* marcasite-type ruthenium diantimonide: r²SCAN average linear thermal expansivity at room temperature 7.2 ppm/°C, mean coefficient of linear thermal expansion from 300 to 1000 K 7.6 ppm/°C, αL (full QHA, 300 K) 7.5 ppm/°C, average Gruneisen parameter at room temperature 1.45, rate of pressure rise with temperature at constant volume at room temperature 2.6 MPa/K, zero-point volume expansion 0.29 % of volume
* F6IrRb2 [#164]: r²SCAN one-dimensional rms displacement of Rb atoms at 0 K 0.052 Å, one-dimensional rms displacement of Ir atoms at 0 K 0.035 Å, one-dimensional rms displacement of F atoms at 0 K 0.071 Å
* Ba2LaWO6 [C2/m]: r2SCAN+U Ba-projected mean phonon frequency 92 cm-1, La-projected mean phonon frequency 149 cm-1, W-projected mean phonon frequency 179 cm-1, O-projected mean phonon frequency 350 cm-1
* Ge2InPr2 [#127]: r²SCAN ωp (E ∥ a) 3.0 eV, Drude plasma energy ħω_p in the c direction 4.1 eV
* As2Sr2Zn [#36]: r2SCAN + SOC (remark: The undoped crystal's own electrons and holes change the coefficient by 10 μV/K or more up to 10¹⁸ per cm³ at 900 K, and the second set's often at heavier doping and lower temperature too. Those values hang on the gap, and on giving electrons and holes the same relaxation time. r2SCAN usually makes a gap too narrow. HSE06 gives these bands a gap of 1.12 eV) undoped electrical conductivity over relaxation time along the a axis at 600 K 0.00080 ×10¹⁸ per Ω m s, undoped electrical conductivity over relaxation time along the a axis at 900 K 0.027 ×10¹⁸ per Ω m s, intrinsic b-axis conductivity per unit relaxation time (σb/τ) at T = 600 K 0.00051 ×10¹⁸ per Ω m s, intrinsic b-axis conductivity per unit relaxation time (σb/τ) at T = 900 K 0.013 ×10¹⁸ per Ω m s, σc/τ (undoped, 600 K) 0.00059 ×10¹⁸ per Ω m s, σc/τ (undoped, 900 K) 0.018 ×10¹⁸ per Ω m s
* Cr2MgSe4 [#227], 600 K: r²SCAN κL 6.2 W m-1 K-1, κL (isotopically pure) 6.3 W m-1 K-1, lattice contribution to the thermal conductivity with 100 nm grains 3.5 W m-1 K-1, thermal diffusivity α (lattice only) 3.3 mm²/s, constant-volume heat capacity 1.85 MJ/(m³ K), heat-capacity-weighted anharmonic phonon linewidth as a percentage of frequency 1.3
* InO8P2Y [#119], 300 K: r²SCAN κ_lat (a axis) 6.5 W m-1 K-1, b-direction phonon thermal conductivity kph 6.5 W m-1 K-1, c-axis lattice thermal conductivity 8.5 W m-1 K-1
* Ag9GaS6 [#1], hole carriers: HSE06 + SOC Seebeck coefficient at 900 K and a carrier concentration of 1e+18 cm⁻³ 263 μV/K, Seebeck coefficient at 900 K and a carrier concentration of 1e+19 cm⁻³ 526 μV/K, Seebeck coefficient at 900 K and a carrier concentration of 1e+20 cm⁻³ 337 μV/K, Seebeck coefficient at 900 K and a carrier concentration of 1e+21 cm⁻³ 159 μV/K
* GeIn2MgN4 [#121], electrons in the conduction band: HSE06 + SOC Seebeck coefficient at room temperature and a carrier concentration of 1e+18 cm⁻³ -268 μV/K, Seebeck coefficient at room temperature and a carrier concentration of 1e+19 cm⁻³ -103 μV/K, Seebeck coefficient at room temperature and a carrier concentration of 1e+20 cm⁻³ -27 μV/K
* AlCuTm [#189]: r²SCAN temperature coefficient of resistivity at room temperature 0.36 % per K, volume resistivity at 77 K 4.5 μΩ cm, lowest 8 nm nanowire resistivity among the three axes at room temperature 29 μΩ cm, current-weighted electron mean free path at room temperature 5.7 nm, Drude lifetime τD at room temperature 10 fs, κel at room temperature from the Wiedemann–Franz relation 27 W m-1 K-1
* tetragonal samarium vanadate [#141]: r²SCAN F_vib(50 K) 71 meV per atom, F_vib(100 K) 69 meV per atom, F_vib(200 K) 59 meV per atom, F_vib(298 K) 42 meV per atom, F_vib(600 K) -46 meV per atom, F_vib(1000 K) -218 meV per atom
* Ge3NiP4 [#121], 300 K: r²SCAN frequency at 50% cumulative lattice thermal conductivity 70 cm-1, frequency at 90% cumulative lattice thermal conductivity 127 cm-1
* MnOSe [#62]: r2SCAN+rVV10 phonon band centre 280 cm-1, ΘD from the first moment of the phonon DOS 537 K, largest phonon DOS gap 55 cm-1, zero-point vibrational energy (ZPVE) 52.1 meV per atom, specific heat at constant volume at 298 K 0.420 J/(g K)
* Mg2MoO7Se [#4]: r²SCAN max. EO coefficient rij 1.87 pm/V, maximum n³r 10.2 pm/V, largest electro-optic n³r normalised to the permittivity along the field 1.50 pm/V
* Na7Al3O8 [P-1], electrons: HSE06 + SOC Seebeck coefficient at room temperature and a carrier concentration of 1e+18 cm⁻³ -387 μV/K, Seebeck coefficient at room temperature and a carrier concentration of 1e+19 cm⁻³ -198 μV/K, Seebeck coefficient at room temperature and a carrier concentration of 1e+20 cm⁻³ -61 μV/K
* diaspore (aluminum oxyhydroxide) [#62], 300 K: r²SCAN κ_lat (a axis) 21 W m-1 K-1, b-direction phonon thermal conductivity kph 44 W m-1 K-1, c-axis lattice thermal conductivity 22 W m-1 K-1; vs experiment: AlO(OH) (Pmn21): thermal conductivity = 10.9 W/(m K) (polycrystal, 295 K, time-domain thermoreflectance)
* InGaN2 [Pmc21], electrons: PBEsol on HSE06 bands total DOS mass md* at room temperature 0.14 m_e, band-edge effective density of states at room temperature 0.13 ×10¹⁹ per cm³, calculated Seebeck coefficient S at room temperature and 1 × 10¹⁸ cm⁻³ -210 μV/K, PF_max (model, 300 K) 17 μW/(cm K²), optical dielectric constant 6.20, total dielectric constant (electronic + ionic) 11.4
* LaZnInS3 [Pnma]: r²SCAN one-dimensional rms displacement of La atoms at 0 K 0.038 Å, one-dimensional rms displacement of Zn atoms at 0 K 0.050 Å, one-dimensional rms displacement of In atoms at 0 K 0.056 Å, one-dimensional rms displacement of S atoms at 0 K 0.055 Å
* CaMgPd [Pnma]: r²SCAN a-axis resistivity at room temperature 9.8 μΩ cm, b-axis resistivity at room temperature 8.5 μΩ cm, ρc(300 K) 12 μΩ cm
* Cu2InTm2 [#127]: r²SCAN ħω_ph at 50% of cumulative ρ(77 K) 9.7 meV
* OsSbTe [#14], 600 K: r²SCAN third- to second-order force ratio F3/F2 in percent at classical thermal displacements 16, 4ph percentage of the scattering rate of heat-carrying modes 7, percentage contribution of tunneling to thermal conductivity 1
* C4H8Cl2CoO2 [#15]: HSE06 optical dielectric constant 2.66, RI 1.63, birefringence Δn 0.061, optical reflectivity at photon energies below Eg 0.057, αel 14.8 Å³ per formula unit
* IrNi5 [#189]: r²SCAN slope of ω(P) for the highest-energy phonon 3.0 cm-1/GPa, −d ln ω_max/d ln V 2.65, γ_min for phonon modes with ω ≥ 50 cm-1 1.8, bulk modulus 240 GPa
* CdCl2-type cadmium bromide: r2SCAN+rVV10 (remark: without LO-TO splitting) highest phonon wavenumber at q = 0 (without LO–TO splitting) 164 cm-1